Simulation summary

Formula & Symmetry & Case & Functional & Remark & Calculated smallest direct gap [eV] & observed \\
\hline
AlBNP & P-6m2 & under +1.5% shear between [1-100] and [11-20] & HSE06@PBE & - & 1.605 & - \\
BiSb$_3$Te$_6$ & R3m & ε$_{biax}$ = +4.5% in the (010) plane, all other strains zero & DFT (LDA) & doubtful: the gap is so narrow that the bands may be crossed or inverted & 0.069 & unstrained BiSb3Te6 (alloy, R-3m): band gap 0.17 eV (FTIR absorption edge) \\
ordered In$_{0.5}$Ga$_{0.5}$AlO$_3$ & R3 & uniaxial strain ε = +1.2% along [0001] & DFT-PBEsol & - & 3.039 & - \\
BaPbTeSe & R3m & +1% uniaxial strain along [0001] & DFT-HSE06 & - & 2.024 & - \\
BrCs$_2$I$_5$Si & I4mm & - & DFT-PBEsol & - & 0.164 & - \\
Al$_3$As$_4$Ga$_3$P$_2$ & Cm & - & DFT-HSE06 & - & 2.008 & - \\
Au$_2$GeS$_3$ & Fdd2 & - & PBE0@PBE & - & 2.025 & - \\
BN (boron nitride) & P-6m2 & at 8 GPa & GFN1-xTB (tight binding) & - & 3.663 & BN (hexagonal (h-BN), P63/mmc): smallest direct gap 6.45 eV (film, doped, 300 K, photocurrent excitation spectroscopy) \\
ordered Cd$_{0.5}$Zn$_{0.5}$SiO$_3$ & R3 & - & DFT-PBEsol & - & 3.167 & - \\
In2Ga2SeTe3 & Fmm2 & +1.5% biaxial strain in the (100) plane & RPBE & - & 0.703 & - \\
B1 aluminium nitride & - & - & GW (G0W0 from PBE) & - & 7.301 & AlN (F-43m): smallest direct gap 5.93 eV (film, spectroscopic ellipsometry) \\
CSi$_{15}$ & Amm2 & - & GFN1-xTB (tight binding) & doubtful: the gap is so narrow that the bands may be crossed or inverted & 0.115 & - \\